r²SCAN+D3(BJ) run on ILaPt (No. 164), atomically thin sheet, 1 layer finished: ΔEf = -1.53 eV per atom
rVV10 run on Mn3PtS8 (No. 166), atomically thin sheet, 1 layer finished: energy of cleavage = 0.40 J/m²
DFT-HSE06 run on LaSc5Zn4 (No. 123), (101) face, 6.5 Å film (remark: doubtful: it includes the strain energy of another functional's geometry) finished: surface energy per unit area = 1.38 J/m²
DFT-PBEsol run on AgAuMn (No. 107), (100) face, 8.3 Å film finished: net spin moment = 1.41 μB per atom
DFT-PBEsol run on HfZrB4 (P6/mmm) finished: mean density of states in a window of roughly ±0.2 eV centred on EF = 0.108 states/eV per atom, G_VRH = 248.5 GPa, E_VRH = 563.3 GPa, single-crystal elastic constant C11 = 602.9 GPa, single-crystal elastic constant C12 = 64.87 GPa, single-crystal elastic constant C13 = 127.7 GPa [expt.: HfZrB4 (alloy, P6/mmm): Young's modulus = 528.2 GPa (98% dense, micro-indentation)]
PET-OMat-S (machine-learned potential) run on As5Ga6P (No. 6), Bi replacing As (site 3 of 5), 1 in 10 finished: energy of substitution = 1.27 eV
DFT-HSE06 run on BiMg5Rh6, slab cut parallel to the (010) plane, about 13 Å thick ({110} on the underlying cubic axes), with Zn for the outermost Mg finished: calculated band gap = 0.00 eV
TASK run on GaBiTe2 (R-3m) (remark: doubtful) finished: mh* (harmonic average over directions) = 0.030 m₀
revPBE0 run on Ag2K2S4Zr (No. 5), neutral missing Zr atom, 36-atom cell finished: calculated maximum gap around the Fermi energy = 2.116 eV, highest spin moment of any atom = 0.413 μB
GAM run on AlCuPt2 (No. 123), Sc replacing Pt, 1 in 16 finished: energy of substitution = 0.85 eV
WC run on PdZn8 (No. 139), Ag replacing Zn (next to 2 Pd and 10 Zn), 1 in 24 (remark: doubtful: it includes the strain energy of another functional's geometry) finished: energy of substitution = -0.14 eV
DFT-HSE06 run on AuRbTe (No. 194), Ba replacing Rb, 1 in 8 finished: calculated gap between the highest occupied and lowest unoccupied levels = 0.000 eV
HSE06+D3 run on InSiTe3 (No. 162), atomically thin sheet, 1 layer finished: energy of cleavage = 0.20 J/m²
rev-vdW-DF2 run on HSe2Ta (No. 160), atomically thin sheet, 1 layer finished: VBM depth below vacuum = 6.23 eV
PET-OMat-S (machine-learned potential) run on AuNiSr3 (No. 12) (remark: without LO-TO splitting) finished: maximum zone-center phonon frequency (no LO-TO splitting) = 273 cm^-1
r²SCAN+rVV10 run on AgCu4Ni8Sn3 (No. 47), Ge replacing Sn (site 1 of 2), 1 in 6 finished: mean density of states in a window of roughly ±0.4 eV centred on EF = 0.446 states/eV per atom